First-principles data

Hf3S2SeTe3 in R3, sheet, 4 layers
functional: HSEsol
calculated Eg^dir: 1.165 eV

InGaNAs in R3m, (11-20) surface, 3.7 Å film
functional: HISS
calculated Eg^dir: 2.664 eV

MgCaP2Se6 in R3, no. 146, freestanding sheet, 1L nanosheet
functional: HSE06+D3
calculated Eg^dir: 3.176 eV

Ag2RaSiSe4 in I222, no. 23, (010) surface, 10.9 Å thin film
functional: HSE06
calculated Eg^dir: 2.059 eV

Bi2ZnF8 in C2/m, no. 12, (010) surface, 3.7 Å thin film
functional: PBEsol
calculated Eg^dir: 4.011 eV

SnPb4S5 in C2/m, no. 12, (100) surface, 12.0 Å thin film
functional: HSE06
calculated Eg^dir: 1.506 eV

pseudobrookite-type TiSc2O5, (001) surface, 10.0 Å thin film
functional: r2SCAN+D3(BJ)
calculated Eg^dir: 4.087 eV

MoSSe in R3m, no. 160, freestanding sheet, 1L nanosheet
functional: HISS
calculated Eg^dir: 2.202 eV
hole effective mass (harmonic mean over directions): 0.500 mₑ

rhombohedral BiBaO3, (10-10) surface, 3.6 Å thin film
functional: PBEsol
calculated Eg^dir: 1.018 eV

CaIrO3-type MgGeO3, (110) surface, 5.4 Å thin film
functional: HSE06
calculated Eg^dir: 3.949 eV
experimental value: bulk MgGeO3 (Pbca): optical gap = 5.68 eV (polycrystal, 295 K, diffuse reflectance)

CaLiAs in Pnma, no. 62, (001) surface, 7.8 Å thin film
functional: HSE06
calculated Eg^dir: 1.257 eV

ZrS2I2 in P-1, no. 2, freestanding sheet, 3 monolayers
functional: r2SCAN+D3(BJ)-ATM
calculated Eg^dir: 1.597 eV

PbSe in P6_3/mmc, no. 194, (10-10) surface, 14.6 Å thin film
functional: HSE12+SOC
calculated Eg^dir: 0.633 eV
experimental value: bulk PbSe (rocksalt, Fm-3m): smallest direct gap = 0.29 eV (300 K)

BaBi2O4 in R-3m, sheet, 3 layers
functional: PBEsol
calculated Eg^dir: 2.559 eV

SnPdS in P2_13, no. 198, (001) surface, 9.2 Å thin film
functional: PBEsol
calculated Eg^dir: 0.401 eV

Rb2NaRhBr6, (10-10) film, about 13 Å thick (on the ordered crystal's own axes)
functional: sX-LDA
calculated Eg^dir: 3.138 eV

HfCu2SSe2 in C2/m, no. 12
functional: HSE06
calculated Eg^dir: 1.642 eV

Hg2CdTe3 in I-4m2, no. 119, (100) surface, 4.6 Å thin film
functional: HSE06
calculated Eg^dir: 2.081 eV

RuCs2O2Cl4 in I4/mmm, no. 139, (100) surface, 14.5 Å thin film
functional: HISS+SOC
calculated Eg^dir: 3.741 eV

RhAgCs2F6 in Fm-3m, no. 225
functional: HSE06
calculated Eg^dir: 3.738 eV

Ga6PAs5 in Cm, (010) surface, 6.0 Å film
functional: r²SCAN
calculated Eg^dir: 0.926 eV

Hg2NaRbBr6 in R-3, no. 148
functional: PBEsol
calculated Eg^dir: 2.181 eV

CoCeC2 in Cc, no. 9, (010) surface, 5.2 Å thin film
functional: PBEsol
remark: doubtful: the gap is so narrow that the bands may be crossed or inverted
calculated Eg^dir: 0.060 eV

Ba2SiO2S2 in P2_1/m, no. 11, (010) surface, 6.1 Å thin film
functional: MS-PBEl
calculated Eg^dir: 3.793 eV

SnAg2S2Se in Cmc2_1, no. 36, (100) surface, 12.2 Å thin film
functional: r²SCAN
calculated Eg^dir: 1.204 eV

K2PtSb2 in Cmcm
functional: HSE06
calculated Eg^dir: 1.132 eV

ZnCs4As2 in R-3m, no. 166, (11-20) surface, 9.2 Å thin film
functional: HSE06
calculated Eg^dir: 0.850 eV

GaIn4P4As in Imm2, no. 44, (010) surface, 8.2 Å thin film
functional: HISS
calculated Eg^dir: 2.123 eV

AcOBr in P4/nmm, no. 129, (100) surface, 10.7 Å thin film
functional: HSE06
calculated Eg^dir: 4.750 eV

Sc2Ga3AlN6 in Cmmm, (010) surface, 19.2 Å film
functional: sX-LDA
calculated Eg^dir: 1.274 eV

Zn2Hg2CdSe5 in I-4m2, no. 119, (100) surface, 4.2 Å thin film
functional: HISS
calculated Eg^dir: 2.617 eV

Rh2S3 in Pbcn, no. 60, (010) surface, 11.9 Å thin film
functional: HISS
calculated Eg^dir: 0.971 eV
experimental value: bulk Rh2S3 (orthorhombic, Pbcn): band gap = 0.8 eV (thermal gap)